First-principles data

HfSSe in P3m1 | rev-vdW-DF2 | average volume per atom 24 Å^3/atom
GaH2F in P4/mmm | r2SCAN | density of states within about 0.2 eV of the Fermi energy 0.051 states/eV per atom
β-strontium dibromide | PBE | bulk elastic modulus 28 GPa
Hf3Ti2N5 in R-3m, -1.6% biaxial strain in the (0001) plane | PBE | lattice parameter a 3.098 Å | lattice constant c 38.57 Å | volumetric mass density 10.89 g cm⁻³ | ⟨dNN⟩ 2.189 Å | shortest center-to-vertex distance in the Ti coordination polyhedron 2.161 Å | longest center-to-vertex distance in the Ti coordination polyhedron 2.175 Å
NiCuO4, free-standing 2D crystal | PBE+U | density of states within about 0.2 eV of the Fermi energy 0.345 states/eV per atom | spin polarization around the Fermi energy 97.93 % | largest on-site spin moment 0.510 μ_B
Bi2SbCl in R-3m | PBEsol | average volume per atom 28 Å^3/atom
IrPd5GeSi2 in Amm2, (010) in-plane biaxial strain of +3% | r2SCAN | lattice parameter a 3.828 Å | length of lattice vector b 10.51 Å | lattice constant c 6.731 Å | volumetric mass density 10.46 g cm⁻³ | ⟨dNN⟩ 2.424 Å | shortest center-to-vertex distance in the Si coordination polyhedron 2.312 Å
CSi9 in I-4, +3% shear strain between [100] and [001] | HSE03 | calculated minimum direct band gap 1.461 eV
CoCdO2 in P-4m2, under uniaxial strain of +0.5% in the [110] direction | PBEsol | largest on-site spin moment 2.304 μ_B | E(ε) − E(0) 0.015 meV atom⁻¹ | uniaxial stress (+ tensile, − compressive) 0.144 GPa
yttrium orthotantalate in Cmmm | LDA (remark: doubtful) | me* 0.85 m_0
TaSiC2 in P3m1, (10-10) in-plane biaxial strain of -0.5% | PBE | density of states within about 0.4 eV of the Fermi energy 0.318 states/eV per atom | E(ε) − E(0) 0.998 meV atom⁻¹ | average of the two in-plane principal stresses (tension taken as positive) -2.166 GPa
Pt5PdGe3 in Amm2, at 8 GPa | PBE | calculated energy gap 0.0 eV
cubic zirconium oxide sulfide | PBEsol | average volume per atom 15 Å^3/atom [measured: volume 15.40 Å³/atom (diffraction)]
Ba2OI2 in Cmmm, under uniaxial strain of -2% in the [010] direction | PBE | average volume per atom 36 Å^3/atom
ordered W0.5Mo0.5Te2 in Pmma, under uniaxial strain of +0.5% in the [001] direction | rVV10 | average volume per atom 27 Å^3/atom
YGdN2 in P-6m2 | r2SCAN | net magnetization 1.8 Bohr magnetons per atom